First-principles data

ZrSnO₄ in Cmmm, orthorhombic by DD-RSH-CAM → calculated band gap 5.3 eV
KTaO3 in Pm-3m, +1.5% uniaxial strain along [110], other dimensions held by PET-OMat-S (machine-learned potential) → E_strain 3.020 meV per atom, tension-positive uniaxial stress 4.869 GPa
BaCu2SiS3Se in P1, on the lattice of BaCu2GeS3Se by AM05 → calculated min. direct gap 1.357 eV
SrMg₂Si₂ in I4/mmm, tetragonal, using the BaMg₂Si₂ cell parameters by MS2 → average DOS within approximately ±0.2 eV of the Fermi level 0.186 states/eV per atom
HfZr₂TiO₈ in Pm, monoclinic, +1% (001) biaxial strain by MACE-MPA-0+D3(BJ) (machine-learned potential) → E_strain 1.116 meV per atom, average in-plane stress (tensile positive) 0.874 GPa
MgCdSSe in P3m1, trigonal, +2% (0001) biaxial strain by M05-2X → calculated min. direct gap 4.519 eV
Ba₃Lu₄O₉ in R32, rhombohedral by r²SCAN → cell volume per atom 16 Å^3/atom; vs experiment: Ba3Lu4O9 (R3): volume 16.24 Å³/atom (diffraction)
rhombohedral Se in R3̄, rhombohedral, under 6 GPa pressure by vdW-DF3-opt2 (remark: without LO-TO splitting) → top zone-centre optical mode 193 1/cm; vs experiment: Se (trigonal, P3121) at ambient pressure: highest zone-centre phonon 237 cm⁻¹ (A1 Raman)
HfVSe2Te2 in P-6m2 by PBEsol+DMFT → largest paramagnetic-state d-shell local moment at long times 0.959 μB, largest instantaneous d-shell magnetic moment 2.036 μB, QP mass enhancement 1.738
MgBe5S2Te4 in P3m1, +1.5% uniaxial strain along [0001] by HSE06 → average lateral strain -0.285 %
Rb₂Pt in Fm3̄m, cubic by LAK → electron effective mass 0.62 m₀
NaBeAs in P63/mmc by vdW-DF3-opt1 → calculated band gap 1.3 eV